PBEsol predicts that Hf3TaCN3 (space group P3m1) (remark: without LO-TO splitting) has an ω_max(Γ) of 707 cm^-1.

r2SCAN predicts that MgNbNi2 (space group P4/mmm) (remark: without LO-TO splitting) has an ω_max(Γ) of 291 cm^-1.

HSE06 predicts that SrMg2Bi2 (space group I4/mmm) (remark: without LO-TO splitting) has an ω_max(Γ) of 251 cm^-1.

r2SCAN gives TaPt (space group Pmma) (-1% uniaxial strain along [001]) (remark: without LO-TO splitting) an ω_max(Γ) of 175 cm^-1.

Measurements on unstrained ZnGeAs2 (I-42d) find a highest zone-centre phonon of 276 cm⁻¹ (room-temperature micro-Raman). PBEsol gives chalcopyrite ZnGeAs2 (+3.6% biaxial strain in the (110) plane) (remark: without LO-TO splitting) an ω_max(Γ) of 257 cm^-1.

rVV10 gives TlCuS (space group P4/nmm) (remark: without LO-TO splitting) an ω_max(Γ) of 243 cm^-1.

rVV10 predicts that Zr2SSeTe2 (space group P3m1) (at 0.5 GPa) (remark: without LO-TO splitting) has an ω_max(Γ) of 276 cm^-1.

HSE06 gives TiNi2 (space group Cmcm) (+2% uniaxial strain along [010], other dimensions held) (remark: without LO-TO splitting) an ω_max(Γ) of 285 cm^-1.

PBEsol predicts that Ta6C3N (space group R3) (remark: without LO-TO splitting) has an ω_max(Γ) of 712 cm^-1.

r2SCAN gives TiRhAg (space group C2/c) (remark: without LO-TO splitting) an ω_max(Γ) of 247 cm^-1.

LDA predicts that ilmenite-type CaPbO3 (space group R-3) (remark: without LO-TO splitting) has an ω_max(Γ) of 557 cm^-1.

PBEsol predicts that Na3InI2Cl4 (space group P-1) (+3% biaxial strain in the (001) plane) (remark: without LO-TO splitting) has an ω_max(Γ) of 215 cm^-1.

As measured, unstrained ZnAl2O4 (Fd-3m) has a highest zone-centre phonon of 758 cm⁻¹ (single crystal, Raman). PBEsol predicts that ZnAl2O4 spinel (space group Fd-3m) (-1% biaxial strain in the (110) plane) (remark: without LO-TO splitting) has an ω_max(Γ) of 764 cm^-1.

r2SCAN gives CdHg2Zn2S5 (space group R3m) (remark: without LO-TO splitting) an ω_max(Γ) of 333 cm^-1.

PBEsol gives LaRhIn2 (space group Cmcm) (remark: without LO-TO splitting) an ω_max(Γ) of 162 cm^-1.

PET-OMat-S (machine-learned potential) predicts that ScW (space group P4/nmm) (remark: without LO-TO splitting) has an ω_max(Γ) of 238 cm^-1.

PBEsol predicts that HfV3Si2C6 (space group P3m1) (remark: without LO-TO splitting) has an ω_max(Γ) of 757 cm^-1.

PBEsol gives Li5Br4F (space group R-3m) (remark: without LO-TO splitting) an ω_max(Γ) of 404 cm^-1.

PBEsol gives CsBaF3 (space group R3c) (on the lattice of FrBaF3) (remark: without LO-TO splitting) an ω_max(Γ) of 364 cm^-1.

vdW-DF2 gives MgLa3Y2 (space group P4/mmm) (remark: without LO-TO splitting) an ω_max(Γ) of 182 cm^-1.

r2SCAN predicts that Y2Sc3AgSe8 (space group R3m) (remark: without LO-TO splitting) has an ω_max(Γ) of 280 cm^-1.

MACE-MPA-0 (machine-learned potential) gives Sr2NiCu (space group R3m) (remark: without LO-TO splitting) an ω_max(Γ) of 183 cm^-1.

PBEsol predicts that AlB3N4 (space group P-43m) (remark: without LO-TO splitting) has an ω_max(Γ) of 1022 cm^-1.

PET-OMAD-S (machine-learned potential) gives ordered Sn0.5Si0.5O2 (space group P2/c) (remark: without LO-TO splitting) an ω_max(Γ) of 823 cm^-1.